Simulation summary

We ran DFT (PBE) on Al3GaP4 [P-43m] and found that its cell volume per atom is 20.9 Å³/atom.

We ran DFT (r2SCAN) on MgCdGe2As4 [I-4] and found that its cell volume per atom is 24.9 Å³/atom.

When Sn4Cu3Au [P-3m1] is calculated with PET-MAD-S 1.6 (machine-learned potential), the cell volume per atom is 19.7 Å³/atom.

We ran DFT (PBEsol) on NiSi [Pmmn] and found that its cell volume per atom is 11.4 Å³/atom. Experiment gives NiSi (Pnma) a volume of 12.15 Å³/atom (diffraction).

We ran DFT (PBEsol) on Ga4Ta3NbO16 [I-42m] and found that its cell volume per atom is 12.2 Å³/atom.

We ran SevenNet-0 (machine-learned potential) on MgCd2Zn3O6 [C2] and found that its cell volume per atom is 13.8 Å³/atom.

We ran DFT (PBE) on zinc blende CdS [F-43m] and found that its cell volume per atom is 26.1 Å³/atom. Experiment gives it a volume of 24.81 Å³/atom (diffraction).

We ran DFT (LDA) on gamma TiAl and found that its cell volume per atom is 15.2 Å³/atom.